DFT results

GeSiO₄ (space group Cmmm), +1.12% shear strain between [001] and [100]
functional: r²SCAN
softest optical mode frequency at q = 0 (negative if unstable): 194.9 cm^-1

HfS₂ (hafnium(IV) sulfide), atomically thin sheet
functional: r²SCAN
remark: without LO-TO splitting
ω_max(Γ): 329 cm^-1

FeVN₂ (space group P4̄m2)
functional: GGA-PBE
remark: doubtful: it includes the strain energy of another functional's geometry
formation energy: -0.40 eV/atom

Hf₂SiN₄ (space group Cc)
functional: GGA-PBE
average of the 4 shortest interatomic distances from the Hf site: 2.144 Å

FeRb₃Si₂O₇ (space group C2/c)
functional: PBE+U
a-axis length: 9.217 Å
b: 17.09 Å
unit-cell parameter c: 7.522 Å
conventional unit cell angle β: 126.9 °

MoIrO₅ (space group Pmma), +3.6% shear strain between [001] and [010]
functional: optB88-vdW
DOS within ~0.4 eV of EF: 0.401 states/eV per atom
total energy per atom referenced to zero strain: 3.055 meV/atom
tangential stress: 2.316 GPa

Pb₃IrLa (space group I4mm)
functional: GGA-PBEsol
DOS within ~0.2 eV of EF: 0.355 states/eV per atom
single-crystal elastic constant C11: 105.1 GPa
single-crystal elastic constant C12: 38.13 GPa
single-crystal elastic constant C13: 54.56 GPa
single-crystal elastic constant C33: 93.12 GPa
single-crystal elastic constant C44: -10.39 GPa

CuPt-ordered Ga2PAs (space group R3m), +3% uniaxial strain along [0001], other dimensions held
functional: GGA-PBE
softest optical mode frequency at q = 0 (negative if unstable): 71.83 cm^-1

SnMo₃S₄Se₄ (space group Pmm2)
functional: r2SCAN+rVV10
remark: doubtful: it includes the strain energy of another functional's geometry
formation energy: -0.58 eV/atom

ZnSnN2 (space group P3m1)
functional: r²SCAN
remark: doubtful: it includes the strain energy of another functional's geometry
formation energy: 0.03 eV/atom

Sn₅Si₂C (space group P3m1)
functional: GGA-PBEsol
density ρ: 5.290 g/cc
mean nearest-neighbor separation: 2.477 Å
a-axis length: 4.125 Å
unit-cell parameter c: 14.10 Å
average Sn-site bond length (first coordination sphere): 2.690 Å

Y₂PTe₂S (space group P3̄m1), at 2 GPa
functional: r²SCAN
change in cell volume: -2.884 %

ZrPbO₂Se (space group P4/mmm), on the lattice of BaZrO2Se
functional: HSE06
calculated band gap: 1.67 eV

Ba3SrTi2O8 (space group Amm2), on the lattice of Ba3SrZr2O8
functional: r²SCAN
mean nearest-neighbor separation: 2.224 Å
average of the 6 shortest interatomic distances from the Ti site: 2.045 Å

AlGa₅N₆ (space group Cm), +3% biaxial strain in the (001) plane
functional: GGA-PBE
a-axis length: 12.16 Å
b: 3.299 Å
unit-cell parameter c: 7.471 Å
density ρ: 5.291 g/cc
mean nearest-neighbor separation: 1.964 Å
distance from aluminum to the closest atom in its first coordination shell: 1.905 Å

rock-salt lanthanum monosulphide
functional: MACE-MPA-0 (machine-learned potential)
longitudinal sound velocity vl (polycrystalline): 4.890 km/s
S-wave velocity of the polycrystalline material: 2.652 km/s
Debye temperature from elastic constants: 299.8 K
experiment: Debye temperature 276 K (calorimetric, low-temperature specific heat)

W₂SeTe₃ (space group P3m1)
functional: r²SCAN
remark: doubtful: it includes the strain energy of another functional's geometry
formation energy: -0.17 eV/atom

NbTa₃ZrHfC₆ (space group Cm), +1.5% uniaxial strain along [001]
functional: r²SCAN
cell volume per atom: 11.7 Å³ per atom

cubic perovskite GeTiO₃
functional: GGA-PBEsol
remark: doubtful
conduction-band effective mass: 0.27 m_e

rock-salt chromium(III) nitride (space group Fm3̄m)
functional: r²SCAN
remark: not the ground state
DOS within ~0.2 eV of EF: 0.270 states/eV per atom
average vF: 2.636 10⁵ m/s
DOS spin polarization near EF: 70.62 %
maximum spin magnetic moment on a single atom: 2.700 Bohr magnetons
experiment: ordered moment 2.4 μB (for Cr, in the orthorhombic phase below the Néel point, by neutron diffraction)

NaHNb₂O₆ (space group R3)
functional: LDA
formation energy: -2.61 eV/atom

NiKP₃O₉ (space group R3)
functional: PBE+U
formation energy: -2.53 eV/atom

HfNb4C5 (space group R-3m)
functional: r²SCAN
remark: doubtful
DOS within ~0.2 eV of EF: 0.263 states/eV per atom

YSc2AlN4 (space group I-4m2)
functional: PET-OMat-S+D3(BJ) (machine-learned potential)
formation energy: -1.69 eV/atom

Cu2PtNi (space group P3m1)
functional: SevenNet-0 (machine-learned potential)
single-crystal elastic constant C44: 46.21 GPa
polycrystalline Poisson's ratio ν (Hill average): 0.359
longitudinal sound velocity vl (polycrystalline): 4.450 km/s
S-wave velocity of the polycrystalline material: 2.087 km/s
Debye temperature from elastic constants: 298.8 K

NbScN₂O (space group Cmmm), +2% uniaxial strain along [010], other dimensions held
functional: GGA-PBE
calculated minimum direct band gap: 1.638 eV

NaLuSSe (space group I4₁md), +1.5% uniaxial strain along [110], other dimensions held
functional: PBE+rVV10L
harmonic average of the effective mass of holes over crystal directions: 0.521 m_e

Hf2ZrSe6 (space group P-3m1)
functional: HSE06@PBE
calculated band gap: 0.92 eV

SnMgO₂ (space group P4/nmm)
functional: SevenNet-0 (machine-learned potential)
remark: doubtful: it includes the strain energy of another functional's geometry
formation energy: -1.79 eV/atom

Mo₅B₂Si T2 phase
functional: GGA-PBEsol
DOS within ~0.4 eV of EF: 0.625 states/eV per atom

InGaB2N4 (space group P-42m)
functional: PET-OMAD-S+D3(BJ) (machine-learned potential)
formation energy: -0.41 eV/atom

NbTa₃O₁₀ (space group Amm2), +0.5% uniaxial strain along [100]
functional: CHGNet 0.3.0 (machine-learned potential)
total energy per atom referenced to zero strain: 0.195 meV/atom
uniaxial stress (tension positive): 0.672 GPa